Experiment gives BAs (F-43m) a refractive index of 3.04 (at 908 nm, Fabry-Perot interference). Calculations on wurtzite BAs (space group P63mc) with HSE yield an electronic permittivity of 8.79, a refractive index of 2.96, a birefringence of 0.092, a reflectance below the gap of 0.246 and an electronic polarisability of 4.71 Å³ per formula unit.

With r²SCAN, we obtain for In2BP3O12 (space group P63/m) an electronic permittivity of 2.72, an ionic permittivity of 3.43, a refractive index of 1.65, a birefringence of 0.015, a reflectance below the gap of 0.060 and an electronic polarisability of 19.8 Å³ per formula unit.

With HSE, we obtain for Ba2(CN2)F2 (space group P-3m1) an electronic permittivity of 2.58, a refractive index of 1.61, a birefringence of 0.173, a reflectance below the gap of 0.054 and an electronic polarisability of 11.6 Å³ per formula unit.

Calculations on barium gadolinium chloride (Ba2GdCl7) (space group P21/c) with r2SCAN+rVV10 and HSE06 yield an electronic permittivity of 3.13, an ionic permittivity of 5.75, a refractive index of 1.77, a birefringence of 0.022, a reflectance below the gap of 0.077 and an electronic polarisability of 27.5 Å³ per formula unit.

Calculations on MgTe6O13 (space group R-3) with r²SCAN yield an electronic permittivity of 4.74, an ionic permittivity of 19.4, a refractive index of 2.18, a birefringence of 0.137, a reflectance below the gap of 0.137 and an electronic polarisability of 38.1 Å³ per formula unit.

In experiments on Cu2O (Pn-3m), the electronic permittivity is 6.46. In experiments on Cu2O (cuprite, Pn-3m), the refractive index is 2.85 (at 671 nm). With r²SCAN, we obtain for copper oxide (Cu2O) (space group I41/amd) an electronic permittivity of 14.1, an ionic permittivity of 5.83, a refractive index of 3.75, a birefringence of 0.514, a reflectance below the gap of 0.335 and an electronic polarisability of 6.75 Å³ per formula unit.

Calculations on HfBa2SeS3 (space group Immm) with HSE yield an electronic permittivity of 6.03, a refractive index of 2.46, a birefringence of 0.147, a reflectance below the gap of 0.177 and an electronic polarisability of 29.7 Å³ per formula unit.

With r²SCAN, we obtain for Cu2ZnTiS4 (space group I-42m) an electronic permittivity of 9.91, an ionic permittivity of 3.26, a refractive index of 3.15, a birefringence of 0.239, a reflectance below the gap of 0.268 and an electronic polarisability of 26.9 Å³ per formula unit.

Calculations on La3YTi4O14 (space group R-3m) with HSE yield an electronic permittivity of 5.00, a refractive index of 2.24, a birefringence of 0.001, a reflectance below the gap of 0.146 and an electronic polarisability of 37.8 Å³ per formula unit.

Calculations on magnesium chromium sulfide (Mg5CrS6) (space group C2/m) with HSE yield an electronic permittivity of 5.36, a refractive index of 2.32, a birefringence of 0.008, a reflectance below the gap of 0.157 and an electronic polarisability of 29.7 Å³ per formula unit.

With HSE, we obtain for Sr2GeO4 (space group Fddd) an electronic permittivity of 2.93, a refractive index of 1.71, a birefringence of 0.016, a reflectance below the gap of 0.069 and an electronic polarisability of 10.5 Å³ per formula unit.

Measurements on Al2Si2O9H4 (P1) find a refractive index of 1.564 (kaolinite, at 589 nm) and a size of the birefringence of 0.005 (kaolinite, at 589 nm). With HSE, we obtain for kaolinite (Al2Si2O9H4) an electronic permittivity of 2.43, a refractive index of 1.56, a birefringence of 0.012, a reflectance below the gap of 0.048 and an electronic polarisability of 12.5 Å³ per formula unit.

Calculations on Rb3B12H12I (space group R-3m) with HSE yield an electronic permittivity of 2.85, a refractive index of 1.69, a birefringence of 0.004, a reflectance below the gap of 0.066 and an electronic polarisability of 32.7 Å³ per formula unit.

With HSE, we obtain for YCuS2 (space group Pnma) an electronic permittivity of 6.29, a refractive index of 2.51, a birefringence of 0.128, a reflectance below the gap of 0.185 and an electronic polarisability of 12.6 Å³ per formula unit.

In the lab, HfO2 (phase not stated) shows an electronic permittivity of 4 (from refractive index squared) and a refractive index of 1.95 (infrared). With HSE, we obtain for hafnium oxide (HfO2) (space group P42/nmc) an electronic permittivity of 4.45, a refractive index of 2.11, a birefringence of 0.094, a reflectance below the gap of 0.127 and an electronic polarisability of 4.25 Å³ per formula unit.

Calculations on quadruple perovskite Fe4Cu3TbO12 with r2SCAN+U and PBEsol+U yield an electronic permittivity of 15.1, an ionic permittivity of 19.5, a refractive index of 3.89, a birefringence of 0.000, a reflectance below the gap of 0.350 and an electronic polarisability of 39.4 Å³ per formula unit.

Calculations on scandium phosphide (ScP5) (space group P21/m) with HSE yield an electronic permittivity of 12.5, a refractive index of 3.53, a birefringence of 0.192, a reflectance below the gap of 0.312 and an electronic polarisability of 21.3 Å³ per formula unit.

In experiments on GaCuS2 (I-42d), the electronic permittivity is 6.15 (298 K), the refractive index is 2.67 (chalcopyrite) and the size of the birefringence is 0.0057 (ne < no). Calculations on chalcopyrite GaCuS2 with HSE yield an electronic permittivity of 6.47, a refractive index of 2.54, a birefringence of 0.001, a reflectance below the gap of 0.190 and an electronic polarisability of 11.5 Å³ per formula unit.

Calculations on sodium titanium arsenide (Na8TiAs4) (space group Fd-3m) with HSE yield an electronic permittivity of 5.73, a refractive index of 2.39, a birefringence of 0.000, a reflectance below the gap of 0.169 and an electronic polarisability of 47.1 Å³ per formula unit.

With r2SCAN+rVV10 and HSE06, we obtain for magnesium manganese telluride (Mg3MnTe4) (space group Pmn21) an electronic permittivity of 5.20, an ionic permittivity of 2.24, a refractive index of 2.28, a birefringence of 0.030, a reflectance below the gap of 0.152 and an electronic polarisability of 36.7 Å³ per formula unit.

Calculations on ScAl2F9 (space group P-3m1) with HSE yield an electronic permittivity of 1.91, a refractive index of 1.38, a birefringence of 0.005, a reflectance below the gap of 0.026 and an electronic polarisability of 8.69 Å³ per formula unit.

Measurements on CuBr (cubic, F-43m) find a refractive index of 2.011 (at 1064 nm). Measurements on CuBr (zincblende, F-43m) find an electronic permittivity of 4.5. Calculations on CuBr-IV with r2SCAN and r2SCAN+rVV10 yield an electronic permittivity of 4.70, an ionic permittivity of 4.67, a refractive index of 2.17, a birefringence of 0.133, a reflectance below the gap of 0.136 and an electronic polarisability of 5.63 Å³ per formula unit.

Calculations on Zn2SeO3F2 (space group Pnma) with r²SCAN yield an electronic permittivity of 3.22, an ionic permittivity of 5.89, a refractive index of 1.79, a birefringence of 0.123, a reflectance below the gap of 0.081 and an electronic polarisability of 9.76 Å³ per formula unit.

With r²SCAN, we obtain for ScCuAs2O7 (space group C2) an electronic permittivity of 4.21, an ionic permittivity of 8.80, a refractive index of 2.05, a birefringence of 0.237, a reflectance below the gap of 0.119 and an electronic polarisability of 17.1 Å³ per formula unit.

With r2SCAN+U and HSE06, we obtain for tin vanadium oxide (SnVO4) (space group Cmmm) an electronic permittivity of 5.30, an ionic permittivity of 35.2, a refractive index of 2.30, a birefringence of 0.290, a reflectance below the gap of 0.156 and an electronic polarisability of 9.23 Å³ per formula unit.

With HSE, we obtain for C10H16Li4N2O10 (space group P-1) an electronic permittivity of 2.41, a refractive index of 1.55, a birefringence of 0.097, a reflectance below the gap of 0.047 and an electronic polarisability of 26.7 Å³ per formula unit.

With HSE, we obtain for SrHI (space group P4/nmm) an electronic permittivity of 4.02, a refractive index of 2.01, a birefringence of 0.003, a reflectance below the gap of 0.112 and an electronic polarisability of 9.30 Å³ per formula unit.

In experiments on InSe (layered, R3m), the electronic permittivity is 7 (along c, reflectivity). With r2SCAN and r2SCAN+rVV10, we obtain for epsilon-InSe (space group P-6m2) an electronic permittivity of 7.23, an ionic permittivity of 2.47, a refractive index of 2.69, a birefringence of 0.066, a reflectance below the gap of 0.209 and an electronic polarisability of 9.48 Å³ per formula unit.

Calculations on La2O2Te (space group I4/mmm) with HSE yield an electronic permittivity of 5.89, a refractive index of 2.43, a birefringence of 0.196, a reflectance below the gap of 0.173 and an electronic polarisability of 16.6 Å³ per formula unit.

Calculations on BiBaBS4 (space group C2/m) with HSE yield an electronic permittivity of 5.57, a refractive index of 2.36, a birefringence of 0.555, a reflectance below the gap of 0.164 and an electronic polarisability of 25.8 Å³ per formula unit.

With r²SCAN, we obtain for NbBa2O3N (space group Cmcm) (remark: has imaginary modes) an electronic permittivity of 5.92, a refractive index of 2.43, a birefringence of 0.572, a reflectance below the gap of 0.174, an electronic polarisability of 17.0 Å³ per formula unit and a highest polar longitudinal frequency of 918 cm-1.

With r²SCAN, we obtain for sodium titanium oxide (Na2Ti4O9) (space group C2/m) (remark: has imaginary modes) an electronic permittivity of 4.19, an ionic permittivity of 19.8, a refractive index of 2.05, a birefringence of 0.285, a reflectance below the gap of 0.118 and an electronic polarisability of 22.7 Å³ per formula unit.